{"compound": "2-MnP4", "space_group": "P-1", "system": "on the r2SCAN structure", "method": "HISS", "calculated minimum direct energy gap [eV]": 2.24, "measured": "MnP4 (monoclinic 8-layer (8L), C2/c): band gap = 0.28 eV (single crystal, thermal gap, twice the resistivity activation energy, resistivity vs temperature)"}
{"compound": "alpha-cesium chloride", "method": "HSE06+D3", "calculated minimum direct energy gap [eV]": 6.64, "measured": "band gap = 8.3 eV"}
{"compound": "orthorhombic zinc germanium nitride", "space_group": "Pna21", "system": "on the r2SCAN structure", "method": "PBEsol-1/2", "calculated minimum direct energy gap [eV]": 3.66, "measured": "band gap = 3.2 eV"}
{"compound": "chalcopyrite silver aluminum sulfide", "method": "vdW-DF2", "calculated minimum direct energy gap [eV]": 1.72, "measured": "band gap = 3.13 eV (chalcopyrite)"}
{"compound": "RbSb", "space_group": "P212121", "system": "on the r2SCAN+rVV10 structure", "method": "G₀W₀@PBE", "calculated minimum direct energy gap [eV]": 1.24, "measured": "band gap = 0.88 eV"}
{"compound": "bismuth thiophosphate (BiPS4)", "space_group": "Ibca", "method": "BLYP", "calculated minimum direct energy gap [eV]": 1.66}
{"compound": "Li2CdGeS4", "space_group": "Pmn21", "system": "on the r2SCAN structure", "method": "evGW0", "calculated minimum direct energy gap [eV]": 4.30, "measured": "optical gap = 3.1 eV (diffuse-reflectance spectroscopy)"}
{"compound": "B20 RuGe", "space_group": "P213", "method": "PBE0", "calculated minimum direct energy gap [eV]": 1.43, "measured": "band gap = 0.15 eV (B20 cubic, ceramic, electrical resistivity)"}
{"compound": "ordered In0.5Al0.5P", "space_group": "I-42d", "method": "r2SCAN+rVV10", "calculated minimum direct energy gap [eV]": 1.93, "measured": "In0.5Al0.5P (alloy, F-43m): smallest direct gap = 2.69 eV (film, 5 K)"}
{"compound": "geikielite (MgTiO3)", "space_group": "R-3", "system": "on the r2SCAN structure", "method": "HISS", "calculated minimum direct energy gap [eV]": 6.14, "measured": "band gap = 3.7 eV (geikielite)"}
{"compound": "Tl2O", "space_group": "R-3m", "method": "r²SCAN", "calculated minimum direct energy gap [eV]": 1.02}
{"compound": "Ba2GdInSe5", "space_group": "Cmc21", "method": "GGA-PBEsol", "calculated minimum direct energy gap [eV]": 1.06, "measured": "band gap = 2.24 eV (diffuse reflectance)"}
{"compound": "helvine (Be3Mn4Si3O12S)", "method": "r2SCAN+rVV10", "calculated minimum direct energy gap [eV]": 3.37}
{"compound": "alpha-manganese sulfide", "space_group": "Fm-3m", "method": "vdW-DF3-opt2", "calculated minimum direct energy gap [eV]": 0.89}
{"compound": "palladium(II) selenide (PdSe)", "space_group": "P42/mbc", "system": "on the r2SCAN structure", "method": "HLE17", "calculated minimum direct energy gap [eV]": 0.44}
{"compound": "melilite-type Sr2CdGe2OS6", "system": "on the r2SCAN structure", "method": "evGW0", "calculated minimum direct energy gap [eV]": 4.63, "measured": "band gap = 2.95 eV (optical)"}
{"compound": "rock-salt calcium selenide", "space_group": "Fm-3m", "method": "r2SCAN-L", "calculated minimum direct energy gap [eV]": 3.29, "measured": "smallest direct gap = 4.9 eV (at an unstated temperature)"}
{"compound": "Bi12TiO20", "space_group": "I23", "method": "HSE06", "calculated minimum direct energy gap [eV]": 4.00}
{"compound": "niobium pentaiodide (NbI5)", "space_group": "P-1", "system": "on the r2SCAN+rVV10 structure", "method": "G₀W₀@r2SCAN", "calculated minimum direct energy gap [eV]": 1.76}
{"compound": "KEuGeS4", "space_group": "P21", "method": "PBE0", "calculated minimum direct energy gap [eV]": 1.77, "measured": "band gap = 1.71 eV"}
{"compound": "EuMg2Sb2", "space_group": "P-3m1", "system": "on the r2SCAN+rVV10 structure", "method": "HSE06", "calculated minimum direct energy gap [eV]": 1.75}
{"compound": "perovskite potassium nickel trifluoride", "space_group": "Pm-3m", "method": "revPBE+D3", "calculated minimum direct energy gap [eV]": 1.63, "measured": "band gap = 6.2 eV (cubic perovskite, approximate value)"}
{"compound": "beta-gallium(III) selenide", "space_group": "Cc", "method": "HSE06", "calculated minimum direct energy gap [eV]": 2.11, "measured": "band gap = 2.28 eV (optical absorption edge)"}
{"compound": "scheelite hafnium germanate", "method": "B3LYP", "calculated minimum direct energy gap [eV]": 6.47}
{"compound": "zinc monoarsenide (ZnAs)", "space_group": "Pbca", "system": "on the r2SCAN structure", "method": "DD-r2SCANH with spin-orbit coupling", "calculated minimum direct energy gap [eV]": 1.30}
{"compound": "Ba3Sr2Ti5O15", "space_group": "C2/m", "system": "on the r2SCAN structure", "method": "an optimally tuned hybrid with spin-orbit coupling", "calculated minimum direct energy gap [eV]": 3.56, "measured": "Ba0.6Sr0.4TiO3 (alloy, Pm-3m): smallest direct gap = 3.55 eV (film, optical transmission)"}
{"compound": "CuMnO2", "space_group": "C2/m", "system": "on the r2SCAN+U structure", "method": "G₀W₀@HSE06", "calculated minimum direct energy gap [eV]": 2.44}
{"compound": "γ-Si3N4", "space_group": "Fd-3m", "method": "r2SCAN0", "calculated minimum direct energy gap [eV]": 6.01, "measured": "band gap = 5.05 eV (γ, spinel, direct)"}
{"compound": "beta-Ga2O3", "space_group": "C2/m", "method": "HSE06", "calculated minimum direct energy gap [eV]": 4.12, "measured": "smallest direct gap = 4.9 eV (β, ARPES)"}
{"compound": "Tl4Ta2S11", "space_group": "P-1", "system": "on the r2SCAN+rVV10 structure", "method": "CAM-B3LYP", "calculated minimum direct energy gap [eV]": 4.90}
{"compound": "K3Nb2AsSe11", "space_group": "Cc", "system": "on the r2SCAN+rVV10 structure", "method": "HSE06", "calculated minimum direct energy gap [eV]": 2.01}
{"compound": "Ba5Nb4O15", "space_group": "P-3m1", "system": "on the r2SCAN structure", "method": "QSGW with the vertex", "calculated minimum direct energy gap [eV]": 5.21, "measured": "smallest direct gap = 3.9 eV (powder, diffuse reflectance)"}